Formula	Symmetry	System	experiment	Method	Calculated direct band gap [eV]
(112̄0) Pb₃SSeTe surface	P3m1, No. 156	4.3 Å film	-	PBE	1.601
AlN	F-43m	(110) surface, 15.5 Å film	AlN (F-43m): smallest direct gap = 5.93 eV (film, spectroscopic ellipsometry)	PBE0@PBE	4.952
(010) N₃Sc₂Y surface	Immm, No. 71	7.0 Å film	-	HSE06	1.264
Th2SeS5	Pm	sheet, 1 layer	-	HSEsol	2.930
(010) ordered Ga₀.₈Al₀.₂As surface	Cm, No. 8	8.0 Å film	Ga0.8Al0.2As (alloy, F-43m): band gap = 1.7 eV (film, host layers of quantum well solar cell)	r²SCAN	1.550
Si2GeSn	Pmma	(100) surface, 8.0 Å film, hydrogen-capped	-	LDA	0.406
zinc monoarsenide	Pbca, No. 61	-	-	HSE06@PBE	1.197
ordered Sn₀.₅Ge₀.₅O₂	Cmmm, No. 65	-	-	LDA	0.873
Na2CdSnSe4	C2/m	(010) surface, 4.0 Å film	-	revPBE	2.182
CsGaSe₃	P2₁/c, No. 14	-	band gap = 2.17 eV (monoclinic, one-dimensional chains with diselenide units, powder, UV/vis diffuse reflectance)	PBE0@PBE	3.464
rutile MgF2	P42/mnm	(001) surface, 4.5 Å film	bulk MgF2 (P42/mnm): optical gap = 11.8 eV (single crystal)	HSE06@PBE	7.851
(112̄0) AlAs₃Ga₂ surface	P3m1, No. 156	10.2 Å film	-	PBE+D3(BJ)	1.120
antimony(III) telluride	R3̄m, No. 166	2D sheet, 1 layer	-	HSE06	1.233
tetradymite-type Bi₂SeTe₂	-	2D sheet, 3 layers	bulk Bi2SeTe2 (R-3m): band gap = 0.3 eV	HSEsol	0.801
Ga2Te3	Cc	(010) surface, 19.3 Å film	-	PBE+D3	0.919
titania	Pnma, No. 62	-	TiO2 (anatase, I41/amd): smallest direct gap = 3.5 eV	HSE06	4.746
GeSe2O6	P21/c	(010) surface, 7.0 Å film	bulk GeSe2O6 (P21/c): band gap = 5.27 eV (powder, optical diffuse reflectance)	RPBE	2.937
(101̄0) C₆Si₅Sn surface	P31m, No. 157	14.3 Å film	-	HSE06	2.998
ordered In₀.₅Ga₀.₅Se	P3̄m1, No. 164	2D sheet, 2 layers	-	PBEsol+D3(BJ)	1.128
(112̄0) wurtzite indium(III) antimonide surface	-	9.2 Å film	bulk InSb (zincblende, F-43m): band gap = 0.17 eV (300 K)	r2SCAN+D3(BJ)	1.409
AlNO₄	P2₁, No. 4	-	-	PBE+D3	5.502
(001) LiScTe₄ surface	P2₁/c, No. 14	13.9 Å film	-	PBE	0.562
(110) rock salt lead(II) telluride surface	-	11.4 Å film	bulk PbTe (rocksalt, Fm-3m): smallest direct gap = 0.32 eV (300 K)	HSE06@PBE	0.660
(110) zinc blende ZnS surface	F4̄3m, No. 216	7.7 Å film	bulk ZnS (zincblende, F-43m): band gap = 3.68 eV (300 K)	LAK	3.273